We ran self-consistent phonons (a learned potential corrected by r²SCAN+rVV10, on DFT's structure as the potential relaxed it when warm) on tetragonal Na2CdSnS4 (I-4, no. 82) (temperature: 300) and found that its static frequency of the softest supercell mode at 300 K from SCPH with an r2SCAN-corrected MLIP is -13 1/cm, its static frequency of the softest cell-doubling mode at 300 K (SCPH, r2SCAN-corrected potential) is 5 1/cm, its static SCPH frequency of the lowest zone-center optical mode at 300 K using an r2SCAN-corrected MLIP is 74 1/cm, its lowest optical phonon frequency at q = 0 in the static limit, if the mode is polar, at 300 K from SCPH with a machine-learned potential corrected to r2SCAN is 74 1/cm, its anharmonicity measure σ including zero-point motion at 300 K from SCPH with an r2SCAN-corrected potential is 0.31 and its volume at 300 K from SCPH with an r2SCAN-corrected machine-learned potential is 25.67 Å³/atom.

We ran self-consistent phonons (a learned potential corrected by r²SCAN, on DFT's structure as the potential relaxed it when warm) on cubic Tl2PbO4 (Fd-3m, no. 227) (temperature: 300) and found that its static frequency of the softest supercell mode at 300 K from SCPH with an r2SCAN-corrected MLIP is 16 1/cm, its static frequency of the softest cell-doubling mode at 300 K (SCPH, r2SCAN-corrected potential) is 16 1/cm, its static SCPH frequency of the lowest zone-center optical mode at 300 K using an r2SCAN-corrected MLIP is 49 1/cm, its anharmonicity measure σ including zero-point motion at 300 K from SCPH with an r2SCAN-corrected potential is 0.34, its volume at 300 K from SCPH with an r2SCAN-corrected machine-learned potential is 16.77 Å³/atom and its SCPH phonon free energy at 300 K using a machine-learned potential corrected to r2SCAN is -9.1 meV atom⁻¹.

When CrB-type YSi (temperature: 300) is calculated with self-consistent phonons (a learned potential corrected by r²SCAN, on DFT's structure as the potential relaxed it when warm), the static frequency of the softest supercell mode at 300 K from SCPH with an r2SCAN-corrected MLIP is 51 1/cm, the static frequency of the softest cell-doubling mode at 300 K (SCPH, r2SCAN-corrected potential) is 83 1/cm, the static SCPH frequency of the lowest zone-center optical mode at 300 K using an r2SCAN-corrected MLIP is 152 1/cm, the anharmonicity measure σ including zero-point motion at 300 K from SCPH with an r2SCAN-corrected potential is 0.16, the volume at 300 K from SCPH with an r2SCAN-corrected machine-learned potential is 21.94 Å³/atom and the SCPH phonon free energy at 300 K using a machine-learned potential corrected to r2SCAN is -2.4 meV atom⁻¹.

When rhombohedral Bi2S3 (R-3m, no. 166) (temperature: 300) is calculated with self-consistent phonons (a learned potential corrected by r²SCAN+D4, on DFT's structure as the potential relaxed it when warm), the static frequency of the softest supercell mode at 300 K from SCPH with an r2SCAN-corrected MLIP is 15 1/cm, the static frequency of the softest cell-doubling mode at 300 K (SCPH, r2SCAN-corrected potential) is 15 1/cm, the static SCPH frequency of the lowest zone-center optical mode at 300 K using an r2SCAN-corrected MLIP is 39 1/cm, the anharmonicity measure σ including zero-point motion at 300 K from SCPH with an r2SCAN-corrected potential is 0.27, the volume at 300 K from SCPH with an r2SCAN-corrected machine-learned potential is 26.77 Å³/atom and the SCPH phonon free energy at 300 K using a machine-learned potential corrected to r2SCAN is -38.5 meV atom⁻¹. Measurements on Bi2S3 (Pnma) find a volume of 25.11 Å³/atom (diffraction).